DFT results

Crystal, Space group, expt., Theory, Remark, Cell volume per atom [Å³ per atom]
monoclinic Sn2Cu2AgAu2Pd, Pm, -, PET-OMAD-S (machine-learned potential), -, 16.5
orthorhombic Sc3S2N, Immm, -, MACE-MPA-0 (machine-learned potential), -, 15.5
ZnTe, P6422, ZnTe (F-43m): volume 28.22 Å³/atom (diffraction), bond-order (force field), doubtful: it relaxed to a cell whose proportions differ from the given one's by over 8%, 24.6
monoclinic NiPdSi2, P21, -, LDA, -, 12.4